Simulation summary

r²SCAN+U gives Ni2Ge3O12C2 (C2/m, monoclinic) a largest atomic magnetic moment of 1.68 μB, a magnetic polarization J of 0.00 T and a lowest energy among non-FM spin configurations, referenced to FM of -14 meV per magnetic atom. r2SCAN predicts that Mn4Li7Te8 (P3m1, trigonal) (remark: the magnetic order is undecided) has a largest atomic magnetic moment of 4.50 μB, a magnetic polarization J of 0.48 T, a magnitude of the spin polarisation of the Fermi-level density of states of 100 % and a lowest energy among non-FM spin configurations, referenced to FM of 2 meV per magnetic atom. r²SCAN+U predicts that V3TaO8 (C2, monoclinic) has a largest atomic magnetic moment of 1.42 μB, a magnetic polarization J of 0.37 T and a lowest energy among non-FM spin configurations, referenced to FM of 10 meV per magnetic atom. PBEsol predicts that CaSr2Se (P4/nmm, tetragonal) has a largest atomic magnetic moment of 0.03 μB, a magnetic polarization J of 0.03 T and a magnitude of the spin polarisation of the Fermi-level density of states of 8 %. r²SCAN+U predicts that Mn3Ni2MgO8 (Imm2, orthorhombic) has a largest atomic magnetic moment of 3.88 μB, a magnetic polarization J of 0.56 T and a lowest energy among non-FM spin configurations, referenced to FM of -42.8 meV per magnetic atom. revTPSS predicts that Fe3ZnN (Pm-3m) (remark: the magnetic order is undecided) has a largest atomic magnetic moment of 1.90 μB, a magnetic polarization J of 1.33 T, a magnitude of the spin polarisation of the Fermi-level density of states of 50 % and a lowest energy among non-FM spin configurations, referenced to FM of 4 meV per magnetic atom. When it is measured, the saturation moment per atom is 0.9576 μB (5 K, magnetometry). r²SCAN+U gives MnSbO4 (I41md, tetragonal) (remark: the magnetic order is undecided) a largest atomic magnetic moment of 3.40 μB, a magnetic polarization J of 0.71 T, a magnitude of the spin polarisation of the Fermi-level density of states of 100 % and a lowest energy among non-FM spin configurations, referenced to FM of 1.9 meV per magnetic atom. r2SCAN predicts that Ir2Mn (P-3m1, trigonal) has a largest atomic magnetic moment of 3.43 μB, a magnetic polarization J of 0.00 T, a magnitude of the spin polarisation of the Fermi-level density of states of 0.00 % and a lowest energy among non-FM spin configurations, referenced to FM of -235 meV per magnetic atom. r²SCAN+U+rVV10 gives Mn2HfSnO6 (R3) a largest atomic magnetic moment of 4.21 μB, a magnetic polarization J of 0.00 T and a lowest energy among non-FM spin configurations, referenced to FM of -12 meV per magnetic atom. r²SCAN+U gives Cu2Co3O5 (P-3m1) (remark: the magnetic order is undecided) a largest atomic magnetic moment of 2.32 μB, a magnetic polarization J of 0.57 T, a magnitude of the spin polarisation of the Fermi-level density of states of 100 % and a lowest energy among non-FM spin configurations, referenced to FM of 0.0 meV per magnetic atom. r²SCAN+U predicts that MoZrBa2O6 (P4/mmm, tetragonal) has a largest atomic magnetic moment of 1.12 μB, a magnetic polarization J of 0.00 T and a lowest energy among non-FM spin configurations, referenced to FM of -25 meV per magnetic atom. r²SCAN+U+rVV10 predicts that K2NaYAl2V8Si14O46 (P1) (remark: the magnetic order is undecided) has a largest atomic magnetic moment of 1.54 μB, a magnetic polarization J of 0.04 T and a lowest energy among non-FM spin configurations, referenced to FM of -7 meV per magnetic atom.